First-principles data

Compound, Space group, System, Method, Result, measured
La2Co3, "Cmce, #64", +3% [100] uniaxial strain, GGA-PBE, "density of states within about 0.2 eV of the Fermi level 0.994 states/eV per atom; spin polarisation near the Fermi level -30.52 %; largest spin moment on one atom 0.816 μB; energy relative to the unstrained cell 2.356 meV/atom; uniaxial stress, positive in tension 1.149 GPa", "unstrained La2Co3 (Cmce): ordered moment 0.35 μB (powder, for Co, neutron diffraction)"
MoWO5, I4mm, at 20 GPa, rev-vdW-DF2, density of states within about 0.2 eV of the Fermi level 0.479 states/eV per atom, -
ordered Ta0.75Nb0.25W0.25Mo0.75, "Cmm2, #35", (001) in-plane biaxial strain of +1%, AM05, "density of states within about 0.2 eV of the Fermi level 0.672 states/eV per atom; energy relative to the unstrained cell 3.363 meV/atom; mean in-plane stress, positive in tension 3.354 GPa", -
L10 FePt, -, -, GGA-PBEsol, density of states within about 0.2 eV of the Fermi level 0.642 states/eV per atom; mean Fermi velocity 5.193 10⁵ m/s; spin polarisation near the Fermi level -35.39 %; largest spin moment on one atom 2.836 μB, "ordered moment 2.8 μB (for Fe, by neutron diffraction, on a bulk sample)"
TiWRu2, "P4/mmm, #123", -, GGA-PBEsol, density of states within about 0.2 eV of the Fermi level 0.720 states/eV per atom; mean Fermi velocity 4.512 10⁵ m/s, -
B3InP4, P-4m2, -, GGA-PBEsol, density of states within about 0.2 eV of the Fermi level 0.096 states/eV per atom; shear modulus (Hill average) 82.23 GPa; Young's modulus (Hill average) 203.7 GPa; elastic constant C11 233.9 GPa; elastic constant C12 66.93 GPa; elastic constant C13 78.40 GPa, -
PdNiSi2, "Pmc21, #26", -, RPBE, density of states within about 0.2 eV of the Fermi level 0.262 states/eV per atom, -
La2InPbSi2, "Imm2, #44", -, optB88-vdW, density of states within about 0.2 eV of the Fermi level 0.467 states/eV per atom, -
Ti4O5, "I4/m, #87", under 6 GPa pressure, rSCAN, density of states within about 0.2 eV of the Fermi level 0.418 states/eV per atom, -
Ni2AgInSb, "P3m1, #156", -, WC, density of states within about 0.2 eV of the Fermi level 0.370 states/eV per atom, -
CoCuSi2, "Pmn21, #31", (100) in-plane biaxial strain of -1.5%, GGA-PBE, density of states within about 0.2 eV of the Fermi level 0.356 states/eV per atom; energy relative to the unstrained cell 2.953 meV/atom, -
NbSeTe, "P-6m2, #187", under +0.75% shear between [11-20] and [0001], PBE+D3(BJ), density of states within about 0.2 eV of the Fermi level 1.071 states/eV per atom; energy relative to the unstrained cell 0.045 meV/atom; shear stress 0.086 GPa, -